{"compound": "NbNi3", "space_group": "Pmmn", "method": "r2SCAN+rVV10", "cohesive energy per atom [eV/atom]": 5.66}
{"compound": "orthoferrite SmFeO3", "experiment": "volume = 11.63 Å³/atom (diffraction)", "method": "HSEsol", "average volume per atom [A^3/atom]": 11}
{"compound": "rock-salt AgBr", "space_group": "Fm-3m", "experiment": "static permittivity = 12.5 (298 K)", "method": "r2SCAN0", "static relative permittivity": 12}
{"compound": "WB4", "space_group": "P63/mmc", "method": "revPBE", "second-order elastic constant C33 [GPa]": 950, "second-order elastic constant C44 [GPa]": 151, "second-order elastic constant C66 [GPa]": 214}
{"compound": "AgPd(IO3)3", "space_group": "P-1", "method": "HSE06+D3", "ΔH_f [eV/atom]": -0.2}
{"compound": "CaC2", "space_group": "I4/mmm", "method": "r2SCANh", "computed direct band gap [eV]": 3.53}
{"compound": "ferroelectric NaNO2", "experiment": "volume = 13.00 Å³/atom (30 K, diffraction)", "method": "r2SCAN+rVV10", "average volume per atom [A^3/atom]": 13}
{"compound": "ordered Ba0.5Sr0.5TiO3", "space_group": "Fm-3m", "method": "DFT (r2SCAN)", "average volume per atom [A^3/atom]": 12}
{"compound": "α-As2Te3", "space_group": "C2/m", "experiment": "a = 14.4 Å (300 K, on the paper's own axes)", "method": "PBE+D3", "a-axis length [Å]": 14.075, "cell parameter along the b axis [Å]": 4.033, "lattice parameter c [Å]": 9.746, "unit cell parameter beta [degrees]": 96.25}
{"compound": "Na2ZnGe2S6", "space_group": "Cc", "experiment": "band gap = 3.25 eV", "method": "r2SCAN0", "computed band gap E_g [eV]": 4.5}
{"compound": "hexagonal Mn5Si3", "space_group": "P63/mcm", "experiment": "volume = 12.38 Å³/atom (diffraction)", "method": "vdW-DF2", "average volume per atom [A^3/atom]": 13}
{"compound": "V2CAs", "space_group": "P63/mmc", "method": "r2SCAN+D3", "average volume per atom [A^3/atom]": 12}
{"compound": "Li2In2SiS6", "space_group": "Cc", "system": "on the r2SCAN structure", "experiment": "band gap = 3.61 eV (powder)", "method": "mTASK", "computed direct band gap [eV]": 4.05}
{"compound": "δ3-MoN", "experiment": "band gap = 0 eV (hexagonal, ordered, a metal, no gap)", "method": "HSE06+D3", "computed band gap E_g [eV]": 0.0}
{"compound": "CdI2-type CoBr2", "method": "vdW-DF2", "remark": "in its own antiferromagnetic order", "net magnetic moment μ [Bohr magnetons per atom]": 0.0}
{"compound": "ferroelectric Sn2P2S6", "experiment": "volume = 22.86 Å³/atom (diffraction)", "method": "vdW-DF3-opt2", "average volume per atom [A^3/atom]": 23}
{"compound": "CaSnO3", "space_group": "Pnma", "experiment": "a = 3.92 Å (perovskite, cubic or pseudocubic perovskite cell, on the paper's own axes)", "method": "vdW-DF3-opt2", "a-axis length [Å]": 5.711, "cell parameter along the b axis [Å]": 7.914, "lattice parameter c [Å]": 5.521}
{"compound": "TiOBr", "space_group": "Pmmn", "experiment": "a = 3.487, b = 3.787, c = 8.529 Å (diffraction, on the paper's own axes)", "method": "optB86b-vdW", "a-axis length [Å]": 3.360, "cell parameter along the b axis [Å]": 4.020, "lattice parameter c [Å]": 7.947}
{"compound": "CoS2", "space_group": "Pa-3", "experiment": "bulk modulus = 94 GPa (X-ray diffraction in a diamond anvil cell)", "method": "vdW-DF2", "B_0 [GPa]": 88}
{"compound": "CePO4", "space_group": "P21/c", "method": "r2SCAN0", "second-order elastic constant C33 [GPa]": 197, "second-order elastic constant C44 [GPa]": 54.2, "second-order elastic constant C66 [GPa]": 50.0}
{"compound": "SnGeS3", "space_group": "P21/c", "method": "optB88-vdW", "ΔH_f [eV/atom]": -0.4}
{"compound": "1T-TiSe2", "space_group": "P-3m1", "experiment": "volume = 21.80 Å³/atom (diffraction)", "method": "HSE06+D3", "average volume per atom [A^3/atom]": 20}
{"compound": "AgBiP2S6", "space_group": "P-1", "system": "structure relaxed with r2SCAN+rVV10", "experiment": "band gap = 1.7 eV (powder, 295 K, diffuse reflectance)", "method": "hybrid DFT (HSE06)", "remark": "it relaxed far from the starting structure", "computed direct band gap [eV]": 2.13}
{"compound": "ZrSnS3", "space_group": "Pnma", "method": "DFT (LDA)", "remark": "the highest of several in any direction", "Γ-point LO phonon wavenumber [cm⁻¹]": 338}
{"compound": "rhombohedral Bi2Te3", "experiment": "smallest direct gap = 0.18 eV", "method": "HSE06+D3", "computed direct band gap [eV]": 0.63}
{"compound": "spinel Na2MoO4", "experiment": "refractive index = 1.714", "method": "r2SCAN+D3", "remark": "of the electrons alone, at long wavelengths", "refractive index": 1.68, "birefringence": 0.000}
{"compound": "CoF2", "space_group": "P42/mnm", "experiment": "volume = 11.68 Å³/atom (293 K, diffraction)", "method": "hybrid DFT (HSE06)", "average volume per atom [A^3/atom]": 12}
{"compound": "MnNi", "space_group": "P4/mmm", "experiment": "volume = 11.89 Å³/atom (diffraction)", "method": "r2SCAN+rVV10", "average volume per atom [A^3/atom]": 12}
{"compound": "brown phase BaNd2CuO5", "experiment": "static permittivity = 17.6 (ceramic, microwave frequency (GHz))", "method": "HSEsol", "static relative permittivity": 20}
{"compound": "CsBi3Se5", "space_group": "Pnma", "method": "B3LYP", "ΔH_f [eV/atom]": -0.6}
{"compound": "NaClO3", "space_group": "P213", "experiment": "shear modulus = 13.8 GPa (cubic, 298 K, Hill average of single-crystal constants, ultrasonic pulse), Poisson's ratio = 0.277 (cubic, 298 K, Hill average of single-crystal constants, resonance), C11 = 49.2 GPa (cubic, single crystal, 298 K), C12 = 14.1 GPa (single crystal, 293 K, ultrasonic)", "method": "optB88-vdW", "polycrystalline shear modulus G [GPa]": 16.5, "E_iso [GPa]": 42.2, "effective isotropic Poisson ratio": 0.279, "second-order elastic constant C11 [GPa]": 61.4, "second-order elastic constant C12 [GPa]": 17.1, "second-order elastic constant C13 [GPa]": 17.1}
{"compound": "hemimorphite (Zn4Si2O7(OH)2·H2O)", "experiment": "shear modulus = 27 GPa (hemimorphite, single crystal, 298 K, Voigt-Reuss-Hill average from single-crystal moduli, Brillouin spectroscopy), Poisson's ratio = 0.345 (single crystal, Brillouin scattering)", "method": "revPBE", "polycrystalline shear modulus G [GPa]": 25.0, "E_iso [GPa]": 67.2, "effective isotropic Poisson ratio": 0.346, "second-order elastic constant C11 [GPa]": 101, "second-order elastic constant C12 [GPa]": 70.7, "second-order elastic constant C13 [GPa]": 44.8}